Computed values

Task: estimate the hybrid DFT (HSE06) result for ordered Mg₀.₂₅Cd₀.₇₅Te in P3m1, No. 156 (+2% axial strain in the [11̄00] direction).
Answer: volume 35.2 Å³/atom

Task: estimate the MACE-MPA-0+D3(BJ) (machine-learned potential) result for Li₂AlBS₄ in I4̄, No. 82 (remark: without LO-TO splitting).
Answer: top optical phonon 615 cm-1

Q: What does DFT-PBEsol give for RhPtSi in F4̄3m, No. 216?
A: The density of states within about 0.2 eV of the Fermi level is 0.323 states/eV per atom, the mean Fermi velocity is 9.041 10⁵ m/s, the shear modulus (Hill average) is 85.56 GPa, the Young's modulus (Hill average) is 229.0 GPa, the elastic constant C11 is 436.6 GPa and the elastic constant C12 is 135.7 GPa.

Task: estimate the SevenNet-l3i5 (machine-learned potential) result for La₂AgZn₃ in Cm, No. 8.
Answer: lowest optical phonon at the zone centre (negative if imaginary) 35.07 cm⁻¹

Task: estimate the hybrid DFT (HSE06) result for AgBiF₄ in P4/mmm, No. 123.
Answer: calculated smallest direct gap 3.912 eV

Q: What does DFT-PBEsol give for Ba2Ca2SiGeO8 in Pm?
A: The mean electron mass is 0.49 m_e.

Q: What does rVV10 give for Ca₂Al₂Se₅ in P3̄m1, No. 164 (+1.5% (0001) biaxial strain)?
A: The energy relative to the unstrained cell is 3.246 meV/atom and the mean in-plane stress, positive in tension is 1.279 GPa.

Task: estimate the DFT (LDA) result for silver metasilicate (Ag₂SiO₃) in P2₁/c, No. 14 (remark: doubtful: it includes the strain energy of another functional's geometry).
Answer: energy of formation -1.52 eV/atom

Task: estimate the GFN1-xTB (tight binding) result for B₂AsN in P4̄m2, No. 115 (+1.5% (001) biaxial strain).
Answer: volume 9.8 Å³/atom

Q: What does PET-OMat-S+D3(BJ) (machine-learned potential) give for Al5P2Sb3 in I-4m2?
A: The elastic constant C44 is 43.30 GPa, the Poisson's ratio (Hill average) is 0.282, the Vickers hardness (empirical estimate) is 4.985 GPa, the longitudinal speed of sound in a polycrystal is 5.426 km/s, the transverse speed of sound in a polycrystal is 2.988 km/s and the elastic Debye temperature is 338.0 K.

Q: What does PET-OMat-S (machine-learned potential) give for AlB5P5As in Pm?
A: The lowest optical phonon at the zone centre (negative if imaginary) is 81.48 cm⁻¹.

Q: What does DFT-PBEsol give for K₂H₆GeO₆ in R3̄, No. 148 (lattice fixed to that of K₂H₆PbO₆) (remark: doubtful: it relaxed to a cell whose proportions differ from the given one's by over 8%)?
A: The static permittivity is 8.5.

Q: What does DFT (r2SCAN) give for ordered Ca₂Mg₀.₅Zn₀.₅O₃ in C2/m, No. 12 (remark: doubtful)?
A: The hole mass (harmonic mean over directions) is 1.550 m_e.

Q: What does DFT-PBEsol give for wurtzite BeO in P63mc (+3.6% shear strain between [11-20] and [0001])?
A: The energy relative to the unstrained cell is 3.820 meV/atom and the shear stress is 4.919 GPa.

Task: estimate the DFT-PBEsol result for ordered Cd₀.₂Hg₀.₆Zn₀.₂Se in Imm2, No. 44 (at p = 8 GPa).
Answer: lowest optical phonon at the zone centre (negative if imaginary) -27.23 cm⁻¹

Q: What does rev-vdW-DF2 give for NiAs-type magnesium telluride in P6₃/mmc, No. 194 (+1.5% [11̄00]/[112̄0] shear strain)?
A: The calculated smallest direct gap is 1.777 eV.
When unstrained MgTe (F-43m) is measured, the band gap is 3.6 eV.

Q: What does vdW-DF3-opt1 give for Nb₃Rh in P4/mmm, No. 123?
A: The energy of formation is -0.24 eV/atom.

Task: estimate the r2SCAN+D3(BJ) result for ordered ZnS₀.₅Te₀.₅ in R3m, No. 160.
Answer: calculated smallest direct gap 0.816 eV

Q: What does DFT-PBEsol give for CsCa₄P₂As in P4/mmm, No. 123?
A: The volume is 33.8 Å³/atom.

Task: estimate the DFT (r2SCAN) result for CaAu₂P₄ in I4/mmm, No. 139.
Answer: energy of formation -0.23 eV/atom

Task: estimate the MS0 result for IrRh7 in Fm-3m.
Answer: calculated band gap 0.00 eV

Task: estimate the BEEF-vdW result for zirconium(IV) sulfide (ZrS₂) in P6₃mc, No. 186 (-3% (0001) biaxial strain).
Answer: volume 23.8 Å³/atom

Task: estimate the DFT (r2SCAN) result for AlB2N3 in Imm2 (at 2 GPa) (remark: without LO-TO splitting).
Answer: top optical phonon 963 cm-1

Q: What does hybrid DFT (HSE06) give for Al8AsN7 in F-43m?
A: The calculated band gap is 0.94 eV.